{"compound": "In2PAs", "space_group": "P-4m2", "method": "PET-OMAD-S (machine-learned potential)", "elastic constant C44 [GPa]": 37.67, "Poisson's ratio (Hill average)": 0.296, "Vickers hardness (empirical estimate) [GPa]": 4.221, "longitudinal speed of sound in a polycrystal [km/s]": 4.304, "transverse speed of sound in a polycrystal [km/s]": 2.318, "elastic Debye temperature [K]": 257.5}
{"compound": "chalcopyrite ZnSnSb2", "method": "PET-OMAD-S (machine-learned potential)", "elastic constant C44 [GPa]": 27.33, "Poisson's ratio (Hill average)": 0.298, "longitudinal speed of sound in a polycrystal [km/s]": 3.520, "transverse speed of sound in a polycrystal [km/s]": 1.887, "elastic Debye temperature [K]": 199.8, "experiment": "longitudinal speed of sound 4.028 km/s (polycrystal, 295 K, ultrasonic pulse echo), transverse speed of sound 2.3 km/s (corrected for porosity, at room temperature, by ultrasonic pulse echo, on a sintered polycrystal of 85% density), Debye temperature 243 K (polycrystal, from elastic constants, from pulse-echo speeds of sound extrapolated to zero porosity)"}
{"compound": "In2AlAs3", "space_group": "P3m1", "method": "PET-OMAD-S (machine-learned potential)", "elastic constant C44 [GPa]": 23.77, "Poisson's ratio (Hill average)": 0.291, "Vickers hardness (empirical estimate) [GPa]": 4.179, "longitudinal speed of sound in a polycrystal [km/s]": 4.316, "transverse speed of sound in a polycrystal [km/s]": 2.341, "elastic Debye temperature [K]": 261.2}
{"compound": "RbO3I", "space_group": "R3m", "method": "GGA-PBEsol", "elastic constant C44 [GPa]": 18.59, "highest zone-centre vibration of the computed cell [cm⁻¹]": 758.3, "Poisson's ratio (Hill average)": 0.229, "longitudinal speed of sound in a polycrystal [km/s]": 3.273, "transverse speed of sound in a polycrystal [km/s]": 1.941, "elastic Debye temperature [K]": 244.9}
{"compound": "D022 TaNi3", "method": "PET-OMat-S (machine-learned potential)", "elastic constant C44 [GPa]": 121.7, "Poisson's ratio (Hill average)": 0.323, "longitudinal speed of sound in a polycrystal [km/s]": 5.353, "transverse speed of sound in a polycrystal [km/s]": 2.739, "elastic Debye temperature [K]": 395.6}
{"compound": "Si2GeSn", "space_group": "P-4m2", "method": "GGA-PBEsol", "elastic constant C44 [GPa]": 55.57, "Poisson's ratio (Hill average)": 0.231, "Vickers hardness (empirical estimate) [GPa]": 6.864, "longitudinal speed of sound in a polycrystal [km/s]": 5.515, "transverse speed of sound in a polycrystal [km/s]": 3.261, "elastic Debye temperature [K]": 372.7}
{"compound": "AgCuAl", "space_group": "F-43m", "method": "DFT-LDA", "elastic constant C44 [GPa]": 9.03, "Poisson's ratio (Hill average)": 0.455, "longitudinal speed of sound in a polycrystal [km/s]": 4.257, "transverse speed of sound in a polycrystal [km/s]": 1.227, "elastic Debye temperature [K]": 165.3}
{"compound": "B11 TiAg", "space_group": "P4/nmm", "method": "PET-OMAD-S (machine-learned potential)", "elastic constant C44 [GPa]": 59.89, "Poisson's ratio (Hill average)": 0.367, "longitudinal speed of sound in a polycrystal [km/s]": 4.439, "transverse speed of sound in a polycrystal [km/s]": 2.033, "elastic Debye temperature [K]": 267.8}
{"compound": "TaRhCoAl", "space_group": "P4mm", "method": "MACE-MPA-0 (machine-learned potential)", "elastic constant C44 [GPa]": 89.95, "Poisson's ratio (Hill average)": 0.328, "longitudinal speed of sound in a polycrystal [km/s]": 5.484, "transverse speed of sound in a polycrystal [km/s]": 2.774, "elastic Debye temperature [K]": 385.1}
{"compound": "CdHgSeTe", "space_group": "R3m", "method": "PET-OMAD-S (machine-learned potential)", "elastic constant C44 [GPa]": 9.53, "Poisson's ratio (Hill average)": 0.377, "longitudinal speed of sound in a polycrystal [km/s]": 2.979, "transverse speed of sound in a polycrystal [km/s]": 1.322, "elastic Debye temperature [K]": 140.9}
{"compound": "HfPdSi", "space_group": "F-43m", "method": "DFT-LDA", "elastic constant C44 [GPa]": 86.31, "Poisson's ratio (Hill average)": 0.324, "longitudinal speed of sound in a polycrystal [km/s]": 5.134, "transverse speed of sound in a polycrystal [km/s]": 2.619, "elastic Debye temperature [K]": 335.5}
{"compound": "zinc-blende ZnSe", "space_group": "F-43m", "method": "GGA-PBEsol", "elastic constant C44 [GPa]": 39.61, "Poisson's ratio (Hill average)": 0.309, "longitudinal speed of sound in a polycrystal [km/s]": 4.396, "transverse speed of sound in a polycrystal [km/s]": 2.312, "elastic Debye temperature [K]": 273.4, "experiment": "C44 44.1 GPa (cubic ZnS structure), Poisson's ratio 0.28 (polycrystal, CVD), longitudinal speed of sound 4.37 km/s, transverse speed of sound 2.46 km/s, Debye temperature 276 K (calorimetric, T→0 limit from published cryogenic heat capacities)"}
{"compound": "TiWMoNi", "space_group": "F-43m", "method": "GGA-PBEsol", "elastic constant C44 [GPa]": 99.85, "Drude plasma energy (mean over directions) [eV]": 4.738, "resistivity times mean free path, ρλ (mean over directions) [10⁻¹⁶ Ω m²]": 6.827, "Poisson's ratio (Hill average)": 0.353, "longitudinal speed of sound in a polycrystal [km/s]": 5.442, "transverse speed of sound in a polycrystal [km/s]": 2.594}
{"compound": "rocksalt ScSe", "space_group": "Fm-3m", "method": "r²SCAN", "elastic constant C44 [GPa]": 26.50, "Drude plasma energy (mean over directions) [eV]": 6.023, "resistivity times mean free path, ρλ (mean over directions) [10⁻¹⁶ Ω m²]": 9.532, "Poisson's ratio (Hill average)": 0.283, "longitudinal speed of sound in a polycrystal [km/s]": 5.414, "transverse speed of sound in a polycrystal [km/s]": 2.977}
{"compound": "TaVC2", "space_group": "P-3m1", "method": "MACE-MPA-0 (machine-learned potential)", "elastic constant C44 [GPa]": 169.7, "Poisson's ratio (Hill average)": 0.282, "longitudinal speed of sound in a polycrystal [km/s]": 7.363, "transverse speed of sound in a polycrystal [km/s]": 4.058, "elastic Debye temperature [K]": 613.7}
{"compound": "B2 RhGa", "space_group": "Pm-3m", "method": "GGA-PBEsol", "elastic constant C44 [GPa]": 80.92, "Poisson's ratio (Hill average)": 0.364, "longitudinal speed of sound in a polycrystal [km/s]": 5.275, "transverse speed of sound in a polycrystal [km/s]": 2.441, "elastic Debye temperature [K]": 344.4}
{"compound": "B2 WMo", "space_group": "Pm-3m", "method": "GGA-PBE", "elastic constant C44 [GPa]": 122.0, "Poisson's ratio (Hill average)": 0.294, "longitudinal speed of sound in a polycrystal [km/s]": 5.641, "transverse speed of sound in a polycrystal [km/s]": 3.047, "elastic Debye temperature [K]": 402.0}
{"compound": "ZrSiS", "space_group": "P4/nmm", "method": "GGA-PBEsol", "elastic constant C44 [GPa]": 90.07, "Poisson's ratio (Hill average)": 0.223, "longitudinal speed of sound in a polycrystal [km/s]": 7.287, "transverse speed of sound in a polycrystal [km/s]": 4.352, "elastic Debye temperature [K]": 562.3}
{"compound": "ScCuAs2", "space_group": "P4/nmm", "method": "PET-OMAD-S (machine-learned potential)", "elastic constant C44 [GPa]": 56.26, "Poisson's ratio (Hill average)": 0.269, "longitudinal speed of sound in a polycrystal [km/s]": 5.112, "transverse speed of sound in a polycrystal [km/s]": 2.872, "elastic Debye temperature [K]": 374.8}
{"compound": "SnSi2", "space_group": "P3m1", "method": "PET-OMAD-S (machine-learned potential)", "elastic constant C44 [GPa]": 28.59, "Poisson's ratio (Hill average)": 0.283, "Vickers hardness (empirical estimate) [GPa]": 4.969, "longitudinal speed of sound in a polycrystal [km/s]": 5.240, "transverse speed of sound in a polycrystal [km/s]": 2.884, "elastic Debye temperature [K]": 329.7}
{"compound": "HfMoCP", "space_group": "P3m1", "method": "PET-OMAD-S (machine-learned potential)", "elastic constant C44 [GPa]": 138.4, "Poisson's ratio (Hill average)": 0.264, "longitudinal speed of sound in a polycrystal [km/s]": 6.137, "transverse speed of sound in a polycrystal [km/s]": 3.474, "elastic Debye temperature [K]": 484.2}
{"compound": "Rh", "space_group": "Fm-3m", "system": "under 20 GPa", "method": "GGA-PBEsol", "elastic constant C44 [GPa]": 264.5, "Poisson's ratio (Hill average)": 0.271, "longitudinal speed of sound in a polycrystal [km/s]": 7.132, "transverse speed of sound in a polycrystal [km/s]": 3.995, "elastic Debye temperature [K]": 566.4, "experiment": "Rh (Fm-3m) at ambient pressure: C44 184 GPa (single crystal), longitudinal speed of sound 6190 m/s, transverse speed of sound 3470 m/s, or 3.47 km/s, Debye temperature 480 K (compiled low-temperature limit); Rh (fcc, Fm-3m) at ambient pressure: Poisson's ratio 0.26 (293 K)"}
{"compound": "half-Heusler TaFeSb", "space_group": "F-43m", "method": "TPSS", "elastic constant C44 [GPa]": 80.05, "Poisson's ratio (Hill average)": 0.284, "longitudinal speed of sound in a polycrystal [km/s]": 5.215, "transverse speed of sound in a polycrystal [km/s]": 2.864, "elastic Debye temperature [K]": 368.0}
{"compound": "geikielite (MgTiO3)", "space_group": "R-3", "method": "GGA-PBEsol", "elastic constant C44 [GPa]": 82.36, "Poisson's ratio (Hill average)": 0.281, "longitudinal speed of sound in a polycrystal [km/s]": 8.686, "transverse speed of sound in a polycrystal [km/s]": 4.795, "elastic Debye temperature [K]": 733.5, "experiment": "longitudinal speed of sound 8.38 km/s (ilmenite structure, polycrystal), transverse speed of sound 4.49 km/s (ilmenite structure, polycrystal), Debye temperature 687 K (from elastic constants, from the density and sound velocities measured by Liebermann)"}
{"compound": "delafossite YCuO2", "space_group": "R-3m", "method": "PET-OMAD-S (machine-learned potential)", "elastic constant C44 [GPa]": 36.25, "Poisson's ratio (Hill average)": 0.309}
{"compound": "MoZrTiN3", "space_group": "I4mm", "method": "SevenNet-0 (machine-learned potential)", "elastic constant C44 [GPa]": 31.30, "Poisson's ratio (Hill average)": 0.369, "longitudinal speed of sound in a polycrystal [km/s]": 6.787, "transverse speed of sound in a polycrystal [km/s]": 3.095, "elastic Debye temperature [K]": 470.8}
{"compound": "NaLaO2", "space_group": "R-3m", "method": "PET-OMAD-S (machine-learned potential)", "elastic constant C44 [GPa]": 53.44, "Poisson's ratio (Hill average)": 0.330, "longitudinal speed of sound in a polycrystal [km/s]": 7.294, "transverse speed of sound in a polycrystal [km/s]": 3.678, "elastic Debye temperature [K]": 495.1}
{"compound": "zincblende InP", "method": "GGA-PBEsol", "elastic constant C44 [GPa]": 43.30, "Poisson's ratio (Hill average)": 0.292, "Vickers hardness (empirical estimate) [GPa]": 4.876, "longitudinal speed of sound in a polycrystal [km/s]": 4.800, "transverse speed of sound in a polycrystal [km/s]": 2.599, "elastic Debye temperature [K]": 294.1, "experiment": "C44 45.6 GPa (298 K), Poisson's ratio 0.292 (isotropic average of measured elastic constants), microindentation hardness 430 kgf/mm² (zinc blende, 20 g load, PMT-3 microhardness tester), longitudinal speed of sound 5.13 km/s (zincblende, 300 K), transverse speed of sound 3.08 km/s, Debye temperature 321 K (zincblende, 300 K)"}
{"compound": "AlPS4", "space_group": "I-4", "method": "PET-OMat-S (machine-learned potential)", "elastic constant C44 [GPa]": 20.71, "Poisson's ratio (Hill average)": 0.234, "longitudinal speed of sound in a polycrystal [km/s]": 4.205, "transverse speed of sound in a polycrystal [km/s]": 2.478, "elastic Debye temperature [K]": 284.7}
{"compound": "InGaN2", "space_group": "I-42d", "method": "PET-OMAD-S (machine-learned potential)", "elastic constant C44 [GPa]": 102.7, "Poisson's ratio (Hill average)": 0.296, "Vickers hardness (empirical estimate) [GPa]": 10.90, "longitudinal speed of sound in a polycrystal [km/s]": 6.124, "transverse speed of sound in a polycrystal [km/s]": 3.298, "elastic Debye temperature [K]": 462.6}
{"compound": "L10 PtZn", "method": "PET-OMAD-S (machine-learned potential)", "elastic constant C44 [GPa]": 80.11, "Poisson's ratio (Hill average)": 0.340, "longitudinal speed of sound in a polycrystal [km/s]": 4.221, "transverse speed of sound in a polycrystal [km/s]": 2.080, "elastic Debye temperature [K]": 289.0}
{"compound": "AuIn2", "space_group": "Fm-3m", "method": "GGA-PBEsol", "elastic constant C44 [GPa]": 24.30, "Poisson's ratio (Hill average)": 0.359, "longitudinal speed of sound in a polycrystal [km/s]": 3.116, "transverse speed of sound in a polycrystal [km/s]": 1.461, "elastic Debye temperature [K]": 171.6, "experiment": "Debye temperature 187 K (CaF2 type, calorimetric, from 1.4-4.2 K heat capacity, low-temperature calorimetry)"}